Simulation summary

When Ti2MoIrSi4 in Pm is calculated with PBE (remark: doubtful: the average over energy may be far from the value at the Fermi level itself, and can even change the other way), the N(E) within ~0.2 eV of EF is 0.546 states/eV per atom.
We ran LDA on VRu in Pm-3m (in the VFe lattice) and found that its N(E) within ~0.2 eV of EF is 1.184 states/eV per atom and its Fermi velocity averaged over the Fermi surface is 4.037 10⁵ m/s.
When Ta2WCN2 in Amm2 ((100) plane strained biaxially by +1.6%) is calculated with PBEsol, the N(E) within ~0.2 eV of EF is 0.063 states/eV per atom, the total energy per atom referenced to zero strain is 13.65 meV/atom and the average in-plane normal stress (+ tensile, − compressive) is 12.70 GPa.
When CuSO4 in F-43m is calculated with r²SCAN, the N(E) within ~0.2 eV of EF is 0.869 states/eV per atom, the spin polarization near EF is -99.99 % and the largest local magnetic moment (spin contribution) is 0.655 μ_B. As measured, CuSO4 (CuSO4 type, Pnma) has an ordered moment of 0.8 μB (for Cu, neutron diffraction).
We ran TPSS on RuPt in R-3m ((0001) plane strained biaxially by +1%) and found that its N(E) within ~0.2 eV of EF is 1.404 states/eV per atom, its Fermi velocity averaged over the Fermi surface is 4.414 10⁵ m/s, its total energy per atom referenced to zero strain is 5.290 meV/atom and its average in-plane normal stress (+ tensile, − compressive) is 5.946 GPa.
We ran LDA on NaPb3 in P4/mmm (-2.25% biaxial strain in the (110) plane, other dimensions held) (remark: doubtful) and found that its N(E) within ~0.2 eV of EF is 0.435 states/eV per atom, its Fermi velocity averaged over the Fermi surface is 6.643 10⁵ m/s, its total energy per atom referenced to zero strain is 6.824 meV/atom and its average in-plane normal stress (+ tensile, − compressive) is -2.226 GPa.
We ran PBEsol on Mg2In3As3 in P4mm (remark: doubtful) and found that its N(E) within ~0.2 eV of EF is 0.365 states/eV per atom.
When rock salt HfC is calculated with PBE, the N(E) within ~0.2 eV of EF is 0.140 states/eV per atom, the polycrystalline shear modulus in the Voigt-Reuss-Hill approximation is 182.3 GPa, the Young's modulus (Voigt–Reuss–Hill average) is 436.6 GPa, the elastic stiffness c11 is 513.4 GPa, the elastic stiffness c12 is 104.1 GPa and the elastic stiffness c44 is 168.7 GPa. Experiment gives it a shear modulus of 195 GPa (B1 NaCl, 298 K), a Young's modulus of 428 GPa (nanoindentation), a C11 of 500 GPa, a C12 of 114 GPa (B1 NaCl, 298 K) and a C44 of 180 GPa.
We ran optB88-vdW on TaMoSe2Te2 in P3m1 and found that its N(E) within ~0.2 eV of EF is 0.513 states/eV per atom.
We ran PBE on PdAuAgIn in F-43m ((111) plane strained biaxially by +1.5%, remaining dimensions unchanged) and found that its N(E) within ~0.2 eV of EF is 0.316 states/eV per atom and its Fermi velocity averaged over the Fermi surface is 11.78 10⁵ m/s.
We ran WC on PbSb in P6/mmm and found that its N(E) within ~0.2 eV of EF is 0.583 states/eV per atom and its Fermi velocity averaged over the Fermi surface is 12.73 10⁵ m/s.
When ordered W0.4Mo0.6 in C2/m (-0.75% axial strain in the [100] direction) is calculated with r²SCAN, the N(E) within ~0.2 eV of EF is 0.500 states/eV per atom, the total energy per atom referenced to zero strain is 1.096 meV/atom and the uniaxial stress (tension positive) is -2.935 GPa.
When In in Fm-3m is calculated with SCAN, the N(E) within ~0.2 eV of EF is 0.409 states/eV per atom and the Fermi velocity averaged over the Fermi surface is 15.59 10⁵ m/s.
When BaTiO2Te in I4mm is calculated with r²SCAN, the N(E) within ~0.2 eV of EF is 0.278 states/eV per atom.
We ran PBE on Ti2IrCo2Al in Amm2 and found that its N(E) within ~0.2 eV of EF is 0.735 states/eV per atom.
When NbOTe in Cmmm is calculated with r²SCAN, the N(E) within ~0.2 eV of EF is 0.643 states/eV per atom.
When HfAg in P4/nmm is calculated with PBEsol, the N(E) within ~0.2 eV of EF is 0.521 states/eV per atom and the Fermi velocity averaged over the Fermi surface is 4.785 10⁵ m/s.
When Hf3AlC in Pm-3m is calculated with AM05+SOC, the N(E) within ~0.2 eV of EF is 0.510 states/eV per atom.
When MnFeCo2Ni4 in Pmm2 (+2% uniaxial deformation along [100], cell otherwise fixed) is calculated with r²SCAN, the N(E) within ~0.2 eV of EF is 0.698 states/eV per atom, the spin polarization near EF is -58.89 % and the largest local magnetic moment (spin contribution) is 3.519 μ_B.
When Ru2CoNiAl4 in Cmmm (-2% biaxial strain in the (001) plane) is calculated with r²SCAN, the N(E) within ~0.2 eV of EF is 0.441 states/eV per atom, the total energy per atom referenced to zero strain is 12.01 meV/atom and the average in-plane normal stress (+ tensile, − compressive) is -7.633 GPa.
We ran WC on Pt2Ni2GeSi3 in Pm and found that its N(E) within ~0.2 eV of EF is 0.341 states/eV per atom.
We ran PBE on Ru5Ga3 in Cmmm and found that its N(E) within ~0.2 eV of EF is 0.684 states/eV per atom, its spin polarization near EF is -14.03 % and its largest local magnetic moment (spin contribution) is 1.389 μ_B.
We ran rev-vdW-DF2 on HfTeSe in P3m1 and found that its N(E) within ~0.2 eV of EF is 0.202 states/eV per atom and its Fermi velocity averaged over the Fermi surface is 3.861 10⁵ m/s.
When C40 VSi2 in P6422 (-2.4% uniaxial deformation along [11-20], cell otherwise fixed) is calculated with PBE, the N(E) within ~0.2 eV of EF is 0.588 states/eV per atom, the total energy per atom referenced to zero strain is 9.263 meV/atom and the uniaxial stress (tension positive) is -9.905 GPa.